Simulation summary

We ran r2SCAN on Li₆VBr₄Cl₄ in I4/mmm and found that its calculated density is 3.093 g/cm^3, its average nearest-neighbour interatomic distance is 2.566 Å, its unit-cell edge length a is 7.585 Å, its lattice parameter c is 10.34 Å, its average bond length from Cl to its 5 closest atoms is 2.611 Å and its average bond length from Br to its 5 closest atoms is 2.659 Å.
We ran SCAN on BaCaPb₂Ti₄O₁₂ in Amm2 (remark: doubtful: it relaxed to a cell whose proportions differ from the given one's by over 8%) and found that its ΔHf is -3.0 eV per atom.
When an atomically thin sheet of BN in P6̄m2 (thickness of 3 layers) is calculated with HSE06, the calculated min. direct gap is 5.923 eV. Experimentally, BN (hexagonal (layered), P63/mmc) has a smallest direct gap of 6.42 eV (film, 300 K, photocurrent excitation spectroscopy).
When Ti substituting for W in WMn2Sn in Fm-3m (25% Ti) is calculated with LAK (remark: doubtful), the spin polarization near the Fermi level is 10.35 %, the net spin magnetic moment per cell is 21.83 μ_B and the max. atomic spin moment ms is 3.680 μ_B.
When SnBiSbTe4 in C2/m is calculated with rev-vdW-DF2, the atomic volume is 33 Å³ per atom.
When a neutral Al vacancy in Zr4Al2CN in P-3m1 (32-atom cell, from the pure elements) is calculated with PBE (remark: doubtful: it includes the strain energy of another functional's geometry), the E_f is 2.8 eV.
When the (11-20) surface of Pb3CdS4 in R-3m (8.3 Å film) is calculated with PBE, the E_surf is 0.2 J/m2.
When a (001) slab of Ge (9.9-Å-thick slab passivated with hydrogen) is calculated with optB88-vdW (remark: doubtful: it includes the strain energy of another functional's geometry), the excess energy per unit surface area vs. the bulk and free H₂ molecules is 0.593 J/m2.
We ran LDA on an atomically thin sheet of AgAlCl₄ in C2/m (1-layer slab) and found that its electron effective mass is 0.42 m0.
When a (010) slab of Ta₂Nb₂CN₃ in C2/m (film thickness 7.5 Å) is calculated with r2SCAN (remark: doubtful: it includes the strain energy of another functional's geometry), the E_surf is 2.9 J/m2.
When SiSeS in Ima2 is calculated with PET-OMAD-S+D3(BJ) (machine-learned potential), the atomic volume is 24 Å³ per atom.
We ran PET-OMAD-S (machine-learned potential) on Ti2GaAs3 in P-6m2 (remark: without LO-TO splitting) and found that its maximum zone-center phonon frequency (no LO-TO splitting) is 274 cm^-1.